Simulation summary

Calculations on 21R-SiC (space group R3m) with MACE-MPA-0 (machine-learned potential) yield an average volume per atom of 10.6 Å3/atom. Experiment gives SiC (P3m1) a volume of 10.34 Å³/atom (diffraction). Calculations on Cd3Hg2S2Te3 (space group Cm) (+1.5% biaxial strain parallel to (001)) with LDA yield an average volume per atom of 29.4 Å3/atom. Calculations on Li3Mg2Bi2 (space group C2/m) with vdW-DF yield an average volume per atom of 25.1 Å3/atom. With rVV10, we obtain for SnPt3S4Se4 (space group P2/m) an average volume per atom of 21.6 Å3/atom. Calculations on LaYLu2O6 (space group P4/mmm) with PBEsol yield an average volume per atom of 14.6 Å3/atom. With LDA, we obtain for GeSb2S4 (space group R-3m) an average volume per atom of 21.0 Å3/atom. With PET-OMat-S (machine-learned potential), we obtain for BaSr2Ti3O9 (space group P4/mmm) (under uniaxial strain of +1.5% in the [110] direction) an average volume per atom of 12.6 Å3/atom. Calculations on W3NbS4Te4 (space group P3m1) with r2SCAN+D3(BJ) yield an average volume per atom of 21.6 Å3/atom. Calculations on PdF2 (space group I41/amd) with PBE yield an average volume per atom of 15.7 Å3/atom. In the lab, PdF2 (P42/mnm) shows a volume of 13.64 Å³/atom (diffraction). With MACE-MPA-0 (machine-learned potential), we obtain for Ta3Al3C5 (space group P63/mmc) (+0.5% uniaxial strain along [1-100]) an average volume per atom of 11.3 Å3/atom. Calculations on L12 Pt3In (space group Pm-3m) with PBE+rVV10L yield an average volume per atom of 16.4 Å3/atom. Measurements on Pt3In (Pm-3m) find a volume of 15.86 Å³/atom (diffraction). With PBE+D3(BJ), we obtain for Zr2N2ClBr (space group Pmm2) an average volume per atom of 20.5 Å3/atom. With PET-OMat-S (machine-learned potential), we obtain for K2BaGeO4 (space group I-4) an average volume per atom of 21.0 Å3/atom. Calculations on InTe (space group R3m) with r2SCAN+D3(BJ) yield an average volume per atom of 36.0 Å3/atom. Experimentally, InTe (Fm-3m) has a volume of 29.22 Å³/atom (diffraction). Calculations on In5GaN6 (space group P31m) with GFN1-xTB (tight binding) yield an average volume per atom of 16.5 Å3/atom. Calculations on Sb2GaPAs2 (space group Imm2) with PBEsol yield an average volume per atom of 26.7 Å3/atom.